DFT results

Task: estimate the PET-OMat-S (machine-learned potential) result for monoclinic TiMo₂SnS₈ (C2/m) (+1.6% biaxial strain in the (001) plane).
Answer: average volume per atom 21.6 A^3/atom

Task: estimate the DFT-LDA result for RuCo3GeSi3 (R3).
Answer: average volume per atom 11.4 A^3/atom

Q: What does DFT (PBEsol) give for tetragonal lanthanum oxyiodide (P4/nmm)?
A: The average volume per atom is 25.9 A^3/atom.
When it is measured, the volume is 26.12 Å³/atom (diffraction).

Q: What does DFT (PBEsol) give for TaVCo6 (P-6m2) (at 12 GPa)?
A: The average volume per atom is 10.6 A^3/atom.

Q: What does DFT (PBE) give for cubic Ba₂BiSbO₆ (Fm3̄m) (-1% uniaxial strain along [111])?
A: The average volume per atom is 16.3 A^3/atom.
In experiments on unstrained Ba2BiSbO6 (Fm-3m), the volume is 15.79 Å³/atom (diffraction).

Q: What does PET-OMat-S (machine-learned potential) give for rhombohedral CdSiN₂ (R3m)?
A: The average volume per atom is 12.5 A^3/atom.

Q: What does DFT (PBE) give for orthorhombic SiGeO₂S₂ (Cmmm)?
A: The average volume per atom is 13.5 A^3/atom.

Task: estimate the MACE-MPA-0 (machine-learned potential) result for BeCrN2 (P63/mmc).
Answer: average volume per atom 7.3 A^3/atom

Task: estimate the r2SCAN meta-GGA result for cubic NaBaHfBiO₆ (F4̄3m) (-0.75% uniaxial strain along [110]).
Answer: average volume per atom 14.2 A^3/atom

Task: estimate the DFT (PBE) result for monoclinic Hf₂VC₃ (P2₁/m).
Answer: average volume per atom 11.4 A^3/atom

Q: What does rigid-ion Morse (force field) give for orthorhombic BaSrZr₂O₆ (Pmm2) (+3% uniaxial strain along [001]) (remark: doubtful)?
A: The average volume per atom is 14.9 A^3/atom.

Q: What does rev-vdW-DF2 give for hexagonal ZrSiC₂ (P6̄m2)?
A: The average volume per atom is 15.5 A^3/atom.